crystal & symmetry & system & theory & remark & result & experiment \\
\hline
Ba2MgF6 & I4/mmm & - & HSE06 & - & volume per atom 15 Å3/atom & - \\
tetragonal Ca1 Fe1 Mn1 Si2 & I-4m2 & (100) face, film 7.7 angstroms in thickness & PBEsol & doubtful & spin polarisation of the electronic states near the Fermi level -38.04 % & - \\
tetragonal Ag1 Mg2 Ni1 & P4/mmm & - & LDA & doubtful: it includes the strain energy of another functional's geometry & E_form -0.2 eV atom⁻¹ & - \\
tetragonal Cl4 Fr2 Mn1 & I4/mmm & - & GAM & - & largest on-site spin moment 4.510 μ_B & - \\
cubic Al1 Ir1 Ru1 Zr1 & F-43m & (110) face, film 8.8 angstroms in thickness & HSEsol & - & vacuum work function 4.3 eV & - \\
CrPt2Al4 & C2/m & Ga substituting for Al (11-fold site), 1 in 24 & MS-B86bl & - & N(E) within ~0.4 eV of E_F 0.193 states/eV per atom; net spin magnetic moment per cell 0.026 μ_B; largest on-site spin moment 3.100 μ_B & - \\
C6 Hf5 Ta1 & - & (010)-oriented film, thickness ≈ 15 Å, indexed as {110} in the underlying cubic cell, B substituted for the outermost C & PBEsol & - & vacuum work function 4.3 eV & - \\
orthorhombic Al1 Fe1 Mn2 Nb2 & Cmcm & - & r2SCAN & - & magnetic moment 0.7 μB per atom & - \\
tetragonal Cu2 Pd3 W1 & P4/mmm & (110) face, film 7.8 angstroms in thickness & HSE06 & - & calculated bandgap 0.0 eV & - \\
monoclinic La1 P2 Sb1 & Cm & (010) face, film 11.9 angstroms in thickness & r2SCAN & doubtful: the cells may differ in a second way, such as a distortion that only some of them made, so their differences needn't come from the stated change & shortest interatomic distance 2.387 Å & - \\
monoclinic Cu1 O3 V1 & Cm & (010) face, film 7.8 angstroms in thickness & vdW-DF2 & - & IP 5.4 eV & - \\
rocksalt PuBi & - & (110) face, film 6.7 angstroms in thickness & PET-OMat-S (machine-learned potential) & not the ground state & γ_surf 0.8 J/m2 & - \\
monoclinic Fe2 Ir5 Ni2 & C2/m & (100) face, film 10.5 angstroms in thickness & PBEsol & not the ground state & N(E) within ~0.2 eV of E_F 1.506 states/eV per atom; spin polarisation of the electronic states near the Fermi level -0.34 %; largest on-site spin moment 2.820 μ_B & - \\
monoclinic S8 V5 & C2/m & Mn_V (site 3 of 3), substitution level 1/10 & PBEsol & - & energy of substitution 1.0 eV & - \\
monoclinic As1 Ga3 N1 P1 & Cm & S_As (site 1 of 2), substitution level 1/6 & HSE06 & doubtful: it includes the strain energy of another functional's geometry & energy of substitution -0.1 eV & - \\
monoclinic H1 O1 S1 Y1 & P21/m & (010) face, film 7.7 angstroms in thickness & r2SCAN & - & γ_surf 0.8 J/m2 & - \\
tetragonal Ba1 Bi1 Y1 & I4/mmm & (100) face, film 9.8 angstroms in thickness & MVS & - & vacuum work function 3.0 eV & - \\
NiPtBi2 & P-3m1 & (10-10) surface, 11.1 Å film & HSE06 & - & calculated bandgap 0.0 eV & - \\
Au1 Ba2 P1 & - & (110)-oriented film, ~8 Å thick, indexed on the ordered crystal's axes & LDA & - & IP 3.2 eV & - \\
monoclinic Ag6 Mg1 Y1 & C2/m & neutral v_Y, 32-atom supercell & r2SCAN+SOC & - & N(E) within ~0.4 eV of E_F 0.374 states/eV per atom & - \\
monoclinic N5 Nb2 Zr3 & C2/m & (110) face, film 12.0 angstroms in thickness & r2SCAN & - & average nearest-neighbor distance ⟨d_NN⟩ 2.137 Å; slab thickness between the outermost nuclei 11.12 Å; shortest interatomic distance 1.893 Å & - \\
hexagonal Se1 Te2 & P63mc & 2D form, 2-layer-thick film & HISS+SOC & - & conduction-band effective mass 0.13 m0 & - \\
monoclinic Ru1 Si2 Sr1 & P21/m & (100) face, film 9.0 angstroms in thickness & r2SCAN & - & vacuum work function 2.3 eV & - \\
orthorhombic B2 Cr5 P1 & Fmmm & - & rSCAN & - & N(E) within ~0.4 eV of E_F 0.954 states/eV per atom & - \\
tetragonal C4 Ta1 Zr4 & I4/m & (100) face, film 7.3 angstroms in thickness & SevenNet-0 (machine-learned potential) & - & γ_surf 1.9 J/m2 & - \\
monoclinic Al6 As1 Sb5 & C2 & - & PBEsol+D3 & - & calculated direct gap E_g,dir 1.021 eV & - \\
rhombohedral N1 Np2 Sb1 & R-3m & (11-20) face, film 6.7 angstroms in thickness & LDA & doubtful: it includes the strain energy of another functional's geometry & γ_surf 1.4 J/m2 & - \\
trigonal Ba2 Br6 Sr1 & P31m & neutral Ba_i, 27-atom supercell & TASK & - & calculated maximum bandgap in the neighbourhood of the Fermi energy 4.409 eV; calculated energy gap between occupied and unoccupied states 0.000 eV & - \\
9R Li & R-3m & (0001) face, film 7.4 angstroms in thickness & HSE06 & - & calculated bandgap 0.0 eV & bulk Li (R-3m): band gap = 0 eV (a metal, no gap) \\
TaV5C4 & - & (100) film, about 12 Å thick (on the ordered crystal's own axes), with W for the outermost V & HISS+SOC & - & vacuum work function 4.4 eV & - \\
SrMnF6 & R-3m & - & r2SCAN & - & magnetic moment 0.4 μB per atom & - \\
tetragonal Ba1 Ga3 Pt1 & I4mm & (100) face, film 11.2 angstroms in thickness & PBEsol & - & γ_surf 0.9 J/m2 & - \\